* tetragonal NdZnSbO (#129): HSE06 (remark: 4f levels left out) computed least direct gap 0.86 eV
* CaGe3Se4 (Pm): AMSET (on HSE06's bands) mobility of electrons in the photodiode 53.7 cm²/(V s), mobility of holes in the photodiode 201.7 cm²/(V s)
* scheelite-type BaMoO<sub>4</sub>: r²SCANh (remark: without LO-TO splitting) highest zone-center phonon frequency 928 cm-1; vs observed: highest zone-centre phonon = 892 cm⁻¹ (spontaneous Raman)
* monoclinic LaAu<sub>2</sub>Al<sub>3</sub> (11-3) surface (#12): r2SCAN work function 3.95 eV
* tetragonal Ba<sub>2</sub>HfO<sub>4</sub> (001) surface (#139): r2SCAN surface energy 0.59 J/m2
* tetragonal ordered HgSn<sub>0.5</sub>Si<sub>0.5</sub>As<sub>2</sub> (101) surface (#82): r²SCAN+rVV10 surface energy 0.67 J/m2
* orthorhombic Sc<sub>3</sub>Bi<sub>2</sub>Se (#71), start: r²SCAN: G0W0@r²SCAN lifetime of electrons at 2 eV by G0W0 2.4 fs, inelastic mean free path of electrons at 2 eV by G0W0 0.5 nm, lifetime of holes at 2 eV by G0W0 10.1 fs, inelastic mean free path of holes at 2 eV by G0W0 3.4 nm, inelastic mean free path of electrons at 5 eV by G0W0 0.8 nm
* cubic BiTe (#225): r²SCAN+rVV10 plasma frequency along a 10.37 eV, plasma frequency along b 10.37 eV, plasma frequency along c 10.37 eV, highest plasma frequency of any direction 10.37 eV
* monoclinic Zr<sub>2</sub>Se<sub>3</sub> (#12): r2SCAN spin polarisation of the current, negative for the minority spin 0.00 %, lowest plasma frequency of any direction 2.84 eV, highest plasma frequency of any direction 4.02 eV, resistivity times mean free path 19.3 10⁻¹⁶ Ω m², resistivity times mean free path, along the best axis 16.8 10⁻¹⁶ Ω m², resistivity times mean free path, along the worst axis 26.7 10⁻¹⁶ Ω m²
* MgNi4O5(O2)2 (P2/c): r²SCAN+U largest atomic moment 1.60 μB, magnetisation 0.53 T, lead of parallel spins over the best other order 15 meV per magnetic atom
* CuZn2AlTe4 (I-42m): perturbation theory (r²SCAN) electronic permittivity, as AMSET was given it 8.2
* Al4Se3S (P63mc): r²SCAN+rVV10 bulk modulus 32 GPa
* rhombohedral ordered Mg<sub>0.5</sub>Zn<sub>0.5</sub>Te<sub>0.5</sub>Se<sub>0.5</sub> (#160): r²SCAN+rVV10, from the elastic constants longitudinal sound speed of a polycrystal 4.14 km/s, shear sound speed of a polycrystal 2.10 km/s, Debye temperature from the elastic constants 230 K
* monoclinic Sc<sub>2</sub>Mo (#12): r2SCAN density 4.92 g/cm³, energy above competing phases 159 meV/atom, cohesive energy 4.40 eV/atom, states at Fermi level 0.82 per eV per atom
* Cu2BeSnSe4 (I-4): r2SCAN lattice thermal conductivity in its best direction at 300 K by the Boltzmann equation in r2SCAN 6.37 W/(m K)
* trigonal Hf<sub>2</sub>ON (#164): optB86b-vdW volume 11.7 Å³/atom
* rhombohedral BiInSe<sub>3</sub> (#160): r²SCAN+rVV10 net magnetic moment 0.00 μB/atom
* orthorhombic Na<sub>3</sub>Cd<sub>2</sub>Cl<sub>7</sub> (#36): HSE06 computed band gap 4.56 eV
* cubic Co<sub>3</sub>S<sub>4</sub> (#227): r²SCAN+rVV10 largest atomic moment 1.97 μB, magnetisation 0.00 T, lead of parallel spins over the best other order -137 meV per magnetic atom
* monoclinic Rh<sub>5</sub>Pt<sub>2</sub> (#12): r2SCAN bulk modulus 280 GPa
* orthorhombic Ca<sub>2</sub>MoO<sub>4</sub> (#61): HSE06 formation energy -2.57 eV/atom
* tetragonal CuGaSnS<sub>4</sub> (#82): r2SCAN computed band gap 1.29 eV
* Bi8Se3 (R-3m): r²SCAN+D4 volume 32.7 Å³/atom
* cubic Cu<sub>6</sub>MoO<sub>8</sub> (211) surface (#200): r2SCAN surface energy 0.84 J/m2
* tetragonal SrV<sub>4</sub>O<sub>9</sub> (#85): r2SCAN largest atomic moment 0.68 μB, magnetisation 0.00 T, lead of parallel spins over the best other order -5 meV per magnetic atom
* monoclinic AgMg<sub>2</sub>InSe<sub>4</sub> (#8): r2SCAN formation energy -0.98 eV/atom
* hexagonal AlTi<sub>2</sub>V<sub>2</sub>N<sub>3</sub> (#194): PBEsol net magnetic moment 0.00 μB/atom
* orthorhombic ZnAlAsS (#29): r²SCANh static dielectric constant 9.3
* monoclinic CaMn<sub>2</sub>SnO<sub>6</sub> (#4): r²SCAN+U (remark: the magnetic order is undecided) largest atomic moment 4.22 μB, magnetisation 0.85 T, lead of parallel spins over the best other order 0.0 meV per magnetic atom
* tetragonal CaCu<sub>2</sub>O<sub>4</sub> (#88): derived from AMSET without the carriers' screening of phonons (r²SCAN's bands fitted to HSE06's, with spin-orbit coupling), and from the phonons' Boltzmann equation (r²SCAN+U) peak figure of merit with electrons at 900 K for the lattice scaled from 300 K 0.117
* SrMgCrF7 (P21/c): r²SCAN+U (remark: the magnetic order is undecided) net magnetic moment 0.30 μB/atom
* MgZn2P2 (P-3m1): r²SCAN+rVV10 density 4.21 g/cm³, energy above competing phases -36 meV/atom, cohesive energy 2.94 eV/atom